Calculated properties

Formula	Symmetry	Method	ΔH_f [eV/atom]	experiment
orthorhombic CdSiN2	Pmc2_1, orthorhombic	r²SCAN	-0.65	-
α-ThSi2	-	GGA-PBEsol	-0.67	formation enthalpy -167 kJ/mol (give or take 0.021, by direct synthesis calorimetry)